Computed values

DFT (r2SCAN) gives SnCo₂La₂Si [P4mm, #99] a V/N of 22.5 Å^3/atom.

DFT-LDA gives Al₃BP₃N [Pmm2, #25] a V/N of 15.1 Å^3/atom.

DFT (PBEsol) gives A15 Fe [Pm-3n] a V/N of 10.9 Å^3/atom. In experiments on Fe (Im-3m), the volume is 11.78 Å³/atom (diffraction).

DFT (r2SCAN) gives Cd₂AgCuBa₂S₅ [Cm, #8] a V/N of 23.8 Å^3/atom.

vdW-DF-cx gives PtLaSi [I4₁md, #109] ((001) biaxial strain, ε = -0.5%) a V/N of 21.8 Å^3/atom.

DFT (r2SCAN) predicts that PtRu [P4/mmm, #123] has a V/N of 14.4 Å^3/atom.

DFT (PBEsol) gives In₇As₆Sb [R3m, #160] a V/N of 29.1 Å^3/atom.

DFT (PBEsol) predicts that Fe₃Ru₃Zr₂HfSi₃ [Imm2, #44] has a V/N of 13.6 Å^3/atom.

BEEF-vdW predicts that Ti₄W₃Ta₂ [P3̄m1, #164] has a V/N of 16.7 Å^3/atom.

DFT (r2SCAN) gives W2MoC2Si [Amm2] a V/N of 12.2 Å^3/atom.

DFT-LDA gives pilsenite (Bi₄Te₃) [R3̄m, #166] a V/N of 33.0 Å^3/atom. Measurements on it find a volume of 34.22 Å³/atom (diffraction).

hybrid DFT (HSE06) gives CdAgCuSiTe₄ [I4̄, #82] a V/N of 29.9 Å^3/atom.